Simulation summary

Si3C in Imm2; WC; DOS near E_F (about ±0.4 eV) 0.140 states/eV per atom
MoNiSi(110) in F-43m, slab thickness = 9.8 Å; GGA-PBEsol; average nearest-neighbor distance 2.356 Å; slab thickness d between the centres of the outermost atoms 7.912 Å; minimum interatomic distance 2.316 Å
GeAsSe in Pnna; HSE06; theoretical E_g^dir 2.054 eV
SnGe3Si2N8 in C2, neutral Ge-on-Si antisite, 28-atom cell, from the pure elements; SevenNet-l3i5 (machine-learned potential); ΔE_f 2.4 eV
ordered Ga0.4Al0.6Sb(100) in Imm2, slab thickness = 4.4 Å; GGA-PBEsol; electron affinity χ 3.8 eV
wolframite-type scandium niobate(001), slab thickness = 10.1 Å; HSE06; theoretical E_g^dir 4.578 eV [experiment: bulk ScNbO4 (monoclinic wolframite-type, P2/c): band gap = 4.8 eV (powder, UV-vis diffuse reflectance)]
Sc3CuS3Te2 in P-62m; GGA-PBE; electron effective mass 1.39 mₑ
CrMnTe2(10-10) in P-3m1, slab thickness = 14.2 Å; GGA-PBE; magnetic moment per atom 1.9 μB/atom
Mg2CuAuSn2 in P-4m2; PET-MAD-S 1.6 (machine-learned potential); cell volume per atom 21 Å3/atom
hexagonal close-packed lead(0001), slab thickness = 14.9 Å; GGA-PBEsol; DOS near E_F (about ±0.2 eV) 0.665 states/eV per atom
ordered Cd0.5Zn0.5Te(11-20) in P3m1, slab thickness = 4.5 Å; PBE+D3(BJ); electron affinity χ 3.2 eV
Sb2Se2Te in R-3m, 2D slab, layer count 1; PBE+D3(BJ); harmonic average of the effective mass of holes over crystal directions 0.661 mₑ
RuIr2NiSi8 in P2/m; PET-OMat-S (machine-learned potential); isotropic shear modulus μ (Hill approximation) 43.08 GPa; E_Hill 118.8 GPa; highest Γ-point phonon frequency of the simulation cell 379.5 1/cm
Y2Sc2InN5 in C2/m, neutral Y-on-Sc antisite (YSc), 30-atom host supercell; GGA-PBEsol; average displacement of first-nearest-neighbor atoms away from the defect site 0.068 Å; maximum host-atom displacement 0.080 Å
L11 NiCu(10-10), slab thickness = 5.7 Å; GGA-PBEsol; average nearest-neighbor distance 2.409 Å; slab thickness d between the centres of the outermost atoms 4.785 Å; minimum interatomic distance 2.347 Å
Ge2SbGaTe5 in P3m1, Cd-on-Ga substitution (CdGa), 1 out of 4; PET-OMat-S (machine-learned potential) (remark: doubtful: it includes the strain energy of another functional's geometry); ΔE_sub -0.1 eV